{"formula": "Ta3Nb3Sn2 intermetallic", "sg": "Pmm2", "xc": "PBE", "density of electronic states g(E) within roughly 0.2 eV on either side of the Fermi level [states/eV per atom]": 1.161}
{"formula": "lutetium mercury sulfide (Lu2HgS4)", "sg": "Fd-3m", "xc": "PBEsol", "compression modulus [GPa]": 73}
{"formula": "B2 MnRh", "observed": "volume = 14.20 Å³/atom (diffraction)", "xc": "r2SCAN", "average volume per atom [Å3/atom]": 13.8}
{"formula": "molybdenum rhenium sulfide (Mo3ReS8)", "sg": "Imm2", "case": "+1% (001) biaxial strain", "xc": "GFN1-xTB (tight binding)", "remark": "doubtful: it relaxed to a cell whose proportions differ from the given one's by over 8%", "density of electronic states g(E) within roughly 0.4 eV on either side of the Fermi level [states/eV per atom]": 0.225, "strain energy per atom [meV/atom]": 1.113, "⟨σ_∥⟩ (tension positive) [GPa]": 0.971}
{"formula": "zirconium carbide", "sg": "Fm-3m", "case": "at the lattice parameters of ZrN", "xc": "PBEsol", "mean distance to the closest neighbouring atom [angstrom]": 2.272, "average distance from the C site to its 6 nearest neighbors [angstrom]": 2.272}
{"formula": "fluorite-type nickel disilicide", "case": "+2% axial strain in the [111] direction", "xc": "LDA", "remark": "without LO-TO splitting", "highest optical phonon frequency at Γ [cm⁻¹]": 344}
{"formula": "trimolybdenum phosphide", "sg": "I-42m", "case": "+1.6% axial strain in the [100] direction", "observed": "unstrained Mo3P (I-42m): volume = 14.46 Å³/atom (173 K, diffraction)", "xc": "PBEsol", "average volume per atom [Å3/atom]": 14.3}
{"formula": "AlB4N5", "sg": "R3m", "xc": "PBEsol", "harmonic mean of the directional hole effective masses [m0]": 0.982}
{"formula": "InBiSb4Se6Te3", "case": "sheet, +4.8% biaxial strain in its plane", "xc": "PBE", "harmonic mean of the directional hole effective masses [m0]": 0.979}
{"formula": "Cr2ZrCN2", "sg": "I4mm", "case": "-2.4% (001) biaxial strain", "xc": "PBEsol", "net magnetic moment μ [μB per atom]": 0.54}
{"formula": "antifluorite beryllium carbide", "case": "-2.25% axial strain in the [111] direction", "observed": "unstrained Be2C (CaF2 type, Fm-3m): a = 4.33 Å; unstrained Be2C (Fm-3m): density = 2.44 g/cm³ (ceramic, true specific gravity)", "xc": "r2SCAN", "lattice constant a [angstrom]": 4.297, "mass density [g/cm³]": 2.516, "mean distance to the closest neighbouring atom [angstrom]": 1.826, "shortest Be–neighbor distance in the first coordination shell [angstrom]": 1.826, "longest Be bond length in the first coordination shell [angstrom]": 1.872, "mean transverse normal strain [%]": 0.268}
{"formula": "barium metaplumbate", "sg": "Imma", "xc": "PBEsol", "lowest ω_opt(Γ) (< 0 if imaginary) [cm⁻¹]": 61.67}
{"formula": "SnS2", "case": "sheet", "xc": "LDA", "EA [eV]": 5.41}
{"formula": "neodymium iron manganese silicide (Nd2Fe3MnSi4)", "sg": "P-4m2", "xc": "PBE", "average volume per atom [Å3/atom]": 16.0}
{"formula": "KSrAl7Ge", "sg": "P4mm", "xc": "rSCAN", "remark": "doubtful", "density of electronic states g(E) within roughly 0.2 eV on either side of the Fermi level [states/eV per atom]": 0.271}
{"formula": "A15 V3Ga", "sg": "Pm-3n", "case": "+2% biaxial strain in the (001) plane, other dimensions held", "xc": "PET-OMat-S (machine-learned potential)", "strain energy per atom [meV/atom]": 9.495, "⟨σ_∥⟩ (tension positive) [GPa]": 5.415}